DFT results

crystal; space group; system; method; remark; result; experimental value
HfSiO4; Cmmm; -; DFT (r2SCAN); without LO-TO splitting; highest Γ-point phonon frequency 871 cm^-1; HfSiO4 (I41/amd): highest zone-centre phonon 1018 cm⁻¹ (Raman spectroscopy)
niobium chromium germanide Nb3Cr3Ge2; R32, rhombohedral; -; MS-B86bl; -; calculated bandgap 0.00 eV; -
CuIn3P2Te2; P-4m2; -; PET-MAD-S 1.6+D3(BJ) (machine-learned potential); -; bulk elastic modulus 58 GPa; -
Nb-Co-Ti compound NbCo6Ti5; Cmmm, orthorhombic; pressure: 2 GPa; DFT (r2SCAN); -; "a-axis length 4.224 Å; b-axis length 12.68 Å; lattice parameter c 5.997 Å; crystallographic density D_x 7.089 g/cm³; average nearest-neighbor distance 2.568 Å; shortest Co–neighbor distance in the first coordination shell 2.557 Å"; -
Mo-Nb-W compound Mo2NbW8; C2/m, monoclinic; pressure: 6 GPa; DFT (PBEsol); -; atomic volume 15.5 Å³/atom; -
rocksalt stannous selenide; Fm-3m, cubic; biaxially strained by +0.75% in the (111) plane; WC; -; atomic volume 26.4 Å³/atom; unstrained SnSe (Fm-3m): volume 27.27 Å³/atom (diffraction)
hafnium niobium telluride Hf2NbTe6; P-31c, trigonal; -; PET-OMat-S (machine-learned potential); doubtful: it includes the strain energy of another functional's geometry; enthalpy of formation -0.67 eV per atom; -
Al5AsSb4; I-4; -; DFT (r2SCAN); -; "crystallographic density D_x 4.121 g/cm³; average nearest-neighbor distance 2.576 Å; a-axis length 9.610 Å; lattice parameter c 6.080 Å; average of the 4 shortest interatomic distances from the Al site 2.634 Å"; -
Pb2CdSnS4; Cmmm; -; DFT (PBEsol); without LO-TO splitting; highest Γ-point phonon frequency 260 cm^-1; -
Na5CuO2Te; P4/mmm; -; DFT (r2SCAN); -; atomic volume 20.3 Å³/atom; -
Ta-Ru-Co compound Ta4RuCo7; P2/m, monoclinic; biaxially strained by -1.2% in the (001) plane; DFT (PBEsol); -; atomic volume 12.4 Å³/atom; -
Sb2Au2Sn; P3m1; -; DFT (r2SCAN); -; density of states N(E) averaged over approximately E_F ± 0.2 eV 0.427 states/eV per atom; -